First-principles data

Within r2SCAN, Ta3W2Mo3 [Immm] (+1.6% uniaxial strain along [010]) is found to have a volume of 16.6 A^3/atom.
palladium telluride (Pd<sub>3</sub>Te<sub>2</sub>) [Cmcm] was studied in PBEsol, where its volume equals 19.2 A^3/atom.
Within PBEsol, Sn<sub>2</sub>Hg<sub>3</sub>Se<sub>2</sub>Te<sub>3</sub> [Imm2] is found to have a volume of 26.7 A^3/atom.
Within PET-OMat-S (machine-learned potential), Ti2PtAl3 [Cmmm] is found to have a volume of 15.6 A^3/atom.
laitakarite (Bi<sub>4</sub>Se<sub>3</sub>) (uniaxial strain ε = +2.4% along [11-20]) was studied in PET-MAD-S 1.6+D3(BJ) (machine-learned potential), where its volume equals 30.8 A^3/atom. In experiments on unstrained Bi4Se3 (R-3m), the volume is 30.08 Å³/atom (diffraction).
Within r2SCAN, strontium scandium oxide (Sr<sub>2</sub>Sc<sub>2</sub>O<sub>5</sub>) [P4/mmm] (uniaxial strain ε = -2% along [100]) is found to have a volume of 14.5 A^3/atom.
Within HSE06+D3, C<sub>11</sub>H<sub>7</sub>N [P2<sub>1</sub>] (P = 3 GPa) is found to have a volume of 8.6 A^3/atom. When C11H7N (P21) at ambient pressure is measured, the volume is 10.20 Å³/atom (100 K, diffraction).
Within r2SCAN, intermetallic CuNiAl<sub>12</sub> [R-3] is found to have a volume of 15.0 A^3/atom.
Within SOGGA, AgSbTe<sub>2</sub> (silver antimony telluride) [Cmmm] is found to have a volume of 26.2 A^3/atom. Experiment gives AgSbTe2 (P4/mmm) a volume of 27.91 Å³/atom (293 K, diffraction).
In3AlN4 [Cm] was studied in PBEsol, where its volume equals 14.1 A^3/atom.
Within PBEsol, rubidium thallium gold hydride (Rb<sub>2</sub>TlAuH<sub>6</sub>) [Fm-3m] is found to have a volume of 15.0 A^3/atom.
lithium cobalt nitride (Li<sub>4</sub>CoN<sub>2</sub>) [Immm] was studied in PBEsol, where its volume equals 11.8 A^3/atom.
Within r2SCAN, Nb<sub>4</sub>ZnC<sub>2</sub>As [P-6m2] (ε<sub>biax</sub> = +0.75% in the (0001) plane) is found to have a volume of 14.6 A^3/atom.
BaB<sub>2</sub>HfO<sub>6</sub> [R-3] was studied in MACE-MPA-0+D3(BJ) (machine-learned potential), where its volume equals 13.1 A^3/atom. When BaB2HfO6 (R3c) is measured, the volume is 13.00 Å³/atom (295 K, diffraction).
Within HSE06, TaNi [Pm-3m] is found to have a volume of 14.2 A^3/atom.
Within PET-OMat-S (machine-learned potential), FeIr2Ga3 [P4/mmm] is found to have a volume of 13.5 A^3/atom.
In<sub>2</sub>Al<sub>2</sub>SeS<sub>3</sub> [C2/m] (C2/m configuration, 40% heteroatomic pairs) was studied in PBEsol, where its volume equals 25.7 A^3/atom.
Within PBEsol, Cu2HgSnS4 [I-42m] is found to have a volume of 21.0 A^3/atom.
Ni<sub>2</sub>GeSi [P4/nmm] (ε<sub>biax</sub> = -3% in the (001) plane) was studied in PET-OMat-S (machine-learned potential), where its volume equals 12.0 A^3/atom.
Within HSE06, TiNb2Ga3 [Cmmm] is found to have a volume of 16.0 A^3/atom.
Within PET-OMat-S (machine-learned potential), In<sub>6</sub>AsSb<sub>5</sub> [Pmm2] is found to have a volume of 35.3 A^3/atom.
C<sub>14</sub>H<sub>14</sub>N<sub>4</sub>S<sub>4</sub> [P-1] was studied in vdW-DF3-opt2, where its volume equals 10.7 A^3/atom.
Within PBEsol, intermetallic MgAu<sub>2</sub>Zn<sub>6</sub> [C2/m] is found to have a volume of 15.7 A^3/atom.
CrB-type YGe [Cmcm] was studied in HISS, where its volume equals 22.5 A^3/atom.